DFT results

Crystal  Space group  System  Method  Remark  Result  expt.
CrHfF₆  #148  -  TM  doubtful: it includes the strain energy of another functional's geometry  energy of formation -3.21 eV per atom  -
delafossite AgInO₂  #166  [112̄0]–[0001] shear strain: +1.2%  PBEsol  -  calculated smallest direct gap 1.000 eV  unstrained AgInO2 (3-layer polytype, R-3m): smallest direct gap 3.0 eV (powder, diffuse reflectance)
CO₂  #136  starting from the P41212 structure  B1WC  -  calculated band gap 8.29 eV  -
AuSnSb  F-43m  -  PET-OMAD-S (machine-learned potential)  -  volume 25.5 Å³ per atom  -